Calculated properties

WO2F2 (space group Cmcm) / r²SCAN+rVV10 / E_form: -2.64 eV per atom
MgFeO₂ (space group P2₁/c, monoclinic) / r²SCAN+U / E_form: -2.24 eV per atom
Mg₂MnN₂ (space group Ibca, orthorhombic) / r²SCAN+rVV10 / E_form: -0.81 eV per atom
AlSi12C12NH (space group P-3m1) / r²SCAN+rVV10 / E_form: -0.39 eV per atom
Mg₃CH₃Br₅ (space group P31m, trigonal) / r²SCAN+rVV10 / E_form: -1.10 eV per atom
KAg (space group Fm-3m, cubic) / r²SCAN+rVV10 / E_form: 0.29 eV per atom
SmMnSb2 (space group P4/nmm) / r2SCAN / E_form: -0.80 eV per atom
Ba₉W₇O₂₇ (space group R-3m, rhombohedral) / r2SCAN / E_form: -2.81 eV per atom
Sb₂SiO₅ (space group Cmc2₁, orthorhombic) / HSE06 / E_form: -1.86 eV per atom
ZrGeTe (space group P4/nmm) / r²SCAN+rVV10 / E_form: -0.91 eV per atom
NaLiSc₂Te₄ (space group Cccm, orthorhombic) / r²SCAN+rVV10 / E_form: -1.36 eV per atom
Sr₈Cu₄(NO₄)(AsO₄)₇ (space group Pm, monoclinic) / PBEsol / E_form: -1.80 eV per atom
RbAu₅ (space group P6/mmm, hexagonal) / r2SCAN / E_form: -0.21 eV per atom
Ti₈Ge₁₅WO₄₈ (space group P1, triclinic) / HSE06 / E_form: -2.16 eV per atom
quartz-type BAsO4 (space group P3121) / r2SCAN / E_form: -1.79 eV per atom
CdBeSe₂ (space group Pna2₁, orthorhombic) / r²SCAN+rVV10 / E_form: -0.81 eV per atom
Ta2VN5 (space group Cmcm) / r2SCAN / E_form: -1.02 eV per atom
SrPo (space group Fm-3m, cubic) / HSE06 / E_form: -1.72 eV per atom
BaLuGaO2S2 (space group Pnma) / r²SCAN+rVV10 / E_form: -2.46 eV per atom
1T-ZrTe₂ / r²SCAN+rVV10 / E_form: -1.06 eV per atom; vs experiment: formation enthalpy -294.1 kJ/mol (powder, 298.15 K, fluorine combustion calorimetry)
K₄NaInS₄ (space group I222, orthorhombic) / r²SCAN+rVV10 / E_form: -1.29 eV per atom
Ca₇Sc₂O₁₀ (space group P-1, triclinic) / r2SCAN / E_form: -3.35 eV per atom
Ba3GaTe4Br (space group I4/mcm) / PBEsol / E_form: -1.45 eV per atom
MoSi₂N₄ (space group P6₃/mmc, hexagonal) / r2SCAN / E_form: -1.10 eV per atom
LaMoN₃ (space group R-3c, rhombohedral) / r2SCAN / E_form: -1.02 eV per atom
AgCuAl2Te4 (space group I-4) / r2SCAN / E_form: -0.42 eV per atom
Sr₂₃HgZr₄O₃₂ (space group Cmmm, orthorhombic) / PBE0 / E_form: -2.91 eV per atom
SrLu₂Y₉Zn₂S₁₀ (space group P4/nmm, tetragonal) / r2SCAN / E_form: -1.91 eV per atom
Fe₃Al₁₃ (space group R3c, rhombohedral) / r2SCAN / E_form: -0.16 eV per atom
Nb4CuC2 (space group P63/mmc) / r2SCAN / E_form: -0.38 eV per atom
Er₅Ni₂Ru₄Sn₄Si₄Te₂ (space group I4/mmm, tetragonal) / r2SCAN / E_form: -0.88 eV per atom
TmMgAu₂ (space group Fm-3m, cubic) / r2SCAN / E_form: -0.84 eV per atom